{"compound": "PtMn3", "space_group": "Pm-3n, #223", "method": "TM", "remark": "doubtful", "atomic volume [Å³ per atom]": 12.8, "measured": "PtMn3 (Pm-3m): volume 14.08 Å³/atom (diffraction)"}
{"compound": "ordered Cd0.25Hg0.75S", "space_group": "R3m, #160", "system": "uniaxial strain ε = +1.2% along [11-20]", "method": "r2SCAN", "strain energy [meV/atom]": 0.498, "tension-positive uniaxial stress [GPa]": 0.531}
{"compound": "ErZrCo2", "space_group": "P4/mmm", "method": "PBEsol", "remark": "doubtful", "density of states N(E) averaged over approximately E_F ± 0.2 eV [states/eV per atom]": 2.064}
{"compound": "Ni4AuSr", "space_group": "P-6m2, #187", "method": "LDA", "density of states N(E) averaged over approximately E_F ± 0.2 eV [states/eV per atom]": 1.181, "near-E_F spin polarization [%]": -38.12, "maximum local spin moment [μ_B]": 0.419}
{"compound": "AlScY2O6", "space_group": "R-3, #148", "system": "+1.6% uniaxial deformation along [0001], cell otherwise fixed", "method": "PBEsol", "lowest ω_opt(Γ) (< 0 if imaginary) [cm^-1]": 120.6, "mean electronic dielectric constant ε_∞": 4.476, "zero-frequency electronic refractive index (directional average)": 2.116, "birefringence (n_e − n_o)": -0.132}
{"compound": "PbZn3Te4", "space_group": "Pm-3m, #221", "method": "TM", "density of states N(E) averaged over approximately E_F ± 0.2 eV [states/eV per atom]": 0.245}
{"compound": "Ta3NbRu4", "space_group": "I4/mmm", "system": "+0.8% uniaxial strain along [110]", "method": "r2SCAN", "density of states N(E) averaged over approximately E_F ± 0.2 eV [states/eV per atom]": 0.781, "strain energy [meV/atom]": 1.116, "tension-positive uniaxial stress [GPa]": 2.767}
{"compound": "Sr2Ca2AsBiO", "space_group": "I4mm", "system": "+1.5% biaxial strain in the (110) plane", "method": "PBEsol", "absorption edge at α = 10 μm⁻¹ [eV]": 1.859, "R(589 nm) [%]": 36.30, "n at 589 nm": 3.787, "n at 193 nm": 1.152, "absorption index k at 193 nm": 1.745}
{"compound": "Al2Ru3Si", "space_group": "Cmmm, #65", "system": "(100) in-plane biaxial strain of +4.5%", "method": "SCAN+rVV10", "atomic volume [Å³ per atom]": 13.4}
{"compound": "InGa4N2As3", "space_group": "Imm2", "method": "PET-OMat-S (machine-learned potential)", "lowest ω_opt(Γ) (< 0 if imaginary) [cm^-1]": 49.19}
{"compound": "Ag3TeO3F3", "space_group": "R3, #146", "system": "fixed Ag3SeO3F3 cell", "method": "PBEsol", "calculated band gap [eV]": 0.00}
{"compound": "AuKCl4", "space_group": "P21/c, #14", "system": "uniaxial strain ε = +2.4% along [010]", "method": "HSE06@PBE", "calculated minimum direct band gap [eV]": 2.793}